First-principles data

According to r²SCAN, BaCaZr2O6 (R3, no. 146) has a volume of 14.1 Å³/atom.

At the GGA-PBE level, LiMnNiSi (F-43m, no. 216) shows a volume of 11.8 Å³/atom.

According to r2SCAN+U, Cd2Ni3F15 (R3, no. 146) has a volume of 12.2 Å³/atom.

At the r2SCAN+rVV10 level, HgCl (Immm) shows a volume of 26.8 Å³/atom. In the lab, HgCl (I4/mmm) shows a volume of 27.35 Å³/atom (diffraction).

According to r²SCAN, TiMoB (Cmcm, no. 63) has a volume of 12.2 Å³/atom.

At the r²SCAN level, Rh5Be4Ge (C2/m, no. 12) shows a volume of 11.2 Å³/atom.

At the r²SCAN level, HoRhSn (P-62m) shows a volume of 20.6 Å³/atom. Experiment gives it a volume of 20.66 Å³/atom (diffraction).

According to r²SCAN, Th4C3 (Pm-3m, no. 221) has a volume of 21.5 Å³/atom.

According to r2SCAN+U, Co2F3 (C2/c, no. 15) has a volume of 11.7 Å³/atom.

At the r2SCAN+rVV10 level, CsRbTe3 (Cmc21, no. 36) shows a volume of 42.7 Å³/atom.

At the r²SCAN level, TlTaCl6 (F-43m, no. 216) (without spin polarization) shows a volume of 30.8 Å³/atom.

At the HSEsol level, GeAsSe (Pnna, no. 52) shows a volume of 25.8 Å³/atom. As measured, it has a volume of 24.94 Å³/atom (diffraction).

According to r²SCAN, Ti3Re3GeSi2 (P-62m, no. 189) has a volume of 14.6 Å³/atom.

At the r²SCAN level, V3SbH4 (P4/mmm, no. 123) shows a volume of 9.9 Å³/atom.

At the GGA-PBE level, CeCrTaO6 (P-1, no. 2) shows a volume of 13.2 Å³/atom.

At the r2SCAN+rVV10 level, K3TaSe5 (P63/m, no. 176) shows a volume of 27.5 Å³/atom.

At the r2SCAN+D4 level, POF3 (P21/c) shows a volume of 13.9 Å³/atom.

According to r²SCAN, Ho3Au5Sb4 (P-43m, no. 215) has a volume of 24.8 Å³/atom.

According to r²SCAN, Eu3BrCl5 (P3m1, no. 156) has a volume of 28.8 Å³/atom.

At the r²SCAN level, LaPtAl (I41md, no. 109) shows a volume of 23.8 Å³/atom.

According to r²SCAN, CsLiF2 (Ima2, no. 46) has a volume of 17.5 Å³/atom. Experimentally, CsLiF2 (C2/c) has a volume of 17.88 Å³/atom (diffraction).

At the r2SCAN+D4 level, (PSBr3)2(Br2) (P-1, no. 2) shows a volume of 33.1 Å³/atom.

According to r²SCAN, LuIr2Ga (Cmcm, no. 63) has a volume of 17.0 Å³/atom.

At the r²SCAN level, Ba3MgTa2O9 (P-3m1) (no spin) shows a volume of 13.7 Å³/atom. In the lab, Ba3MgTa2O9 (P-3m1) shows a volume of 13.65 Å³/atom (diffraction).